Computed values

La2Os (#62) by r2SCAN meta-GGA -> volume per atom 27.7 A^3/atom
tetragonal lanthanum oxide fluoride by r2SCAN meta-GGA -> volume per atom 16.1 A^3/atom [lab value: volume = 16.32 Å³/atom (diffraction)]
Zn2SnGeN4 (Pc) by r²SCAN+rVV10 -> volume per atom 12.3 A^3/atom
LaHg11 (#141) by r2SCAN meta-GGA -> volume per atom 26.8 A^3/atom
CsScTe2 (#194) by r²SCAN+rVV10 -> volume per atom 35.5 A^3/atom
Mg3SbN (Pm-3m) by r2SCAN meta-GGA -> volume per atom 16.3 A^3/atom
Y3CuO6 (P-1) by r2SCAN meta-GGA -> volume per atom 12.9 A^3/atom
spinel CdAl2O4 (Fd-3m) by HSE06 hybrid DFT -> volume per atom 10.5 A^3/atom
CsYIr4Si4 (P4/mmm) by r2SCAN meta-GGA -> volume per atom 20.4 A^3/atom
CsPb3O6 (Cmcm) by r2SCAN meta-GGA -> volume per atom 22.2 A^3/atom
Sc4Te4Se (#87) by r2SCAN meta-GGA -> volume per atom 26.6 A^3/atom
RbCa8Ga9Ta2WSi6O42 (#5) by r²SCANh -> volume per atom 12.5 A^3/atom
CaSnN2 (#33) by HSE06 hybrid DFT -> volume per atom 16.4 A^3/atom
Ir3Pd13Sb16 (#10) by r2SCAN meta-GGA -> volume per atom 20.4 A^3/atom
Ba3Sc4O9 (R-3) by r²SCAN+rVV10 -> volume per atom 14.3 A^3/atom
Pt4Si3As (#4) by GGA-PBEsol -> volume per atom 15.6 A^3/atom